{"compound": "demicheleite-(Cl) (BiSCl)", "space_group": "Pnma", "method": "HSE06 hybrid DFT", "calculated band gap [eV]": 2.57, "expt.": "band gap = 1.89 eV (experimental value quoted from Springer Materials)"}
{"compound": "RbCeSe4", "space_group": "P4/nbm, #125", "method": "r2SCAN meta-GGA", "B_0 [GPa]": 34}